First-principles data

orthorhombic Ga3PAsSb [No. 44], -0.5% biaxial strain parallel to (001) by PET-OMat-S+D3(BJ) (machine-learned potential) → energy relative to the unstrained structure 0.333 meV atom⁻¹, avg. in-plane stress (+ = tension) -0.478 GPa
T2-MgAl2C2, -1.2% biaxial strain parallel to (0001) by GGA-PBEsol → εzz (z normal to the (0001) plane) 0.517 %
In2AlP2Sb [Imm2], -2% biaxial strain in the (001) plane by GGA-PBEsol → V/N 25.8 A^3/atom
trigonal Ti3Se4Te2 [No. 164] by rSCAN → DOS within ~0.2 eV of EF 0.332 states/eV per atom
cubic SnS2 [No. 227] by GGA-PBEsol → harmonic mean of the directional hole effective masses 0.798 m0, Voigt–Reuss–Hill shear modulus 27.13 GPa, E_VRH 66.74 GPa, elastic stiffness constant C11 66.30 GPa, elastic stiffness constant C12 28.67 GPa
YFe4P2 [P42/mnm] by GGA-PBE → largest local spin magnetic moment μ_spin 0.940 μ_B
trigonal MoSiC2 [No. 156], +2.4% biaxial strain parallel to (0001) by GGA-PBEsol → DOS within ~0.2 eV of EF 0.319 states/eV per atom, ⟨vF⟩ 3.301 10⁵ m/s
cubic LaGaO3 by MACE-MPA-0+D3(BJ) (machine-learned potential) → bulk modulus 198 GPa; vs experiment: LaGaO3 (Pnma): bulk modulus 165 GPa (second-order Birch-Murnaghan fit to published V-P data)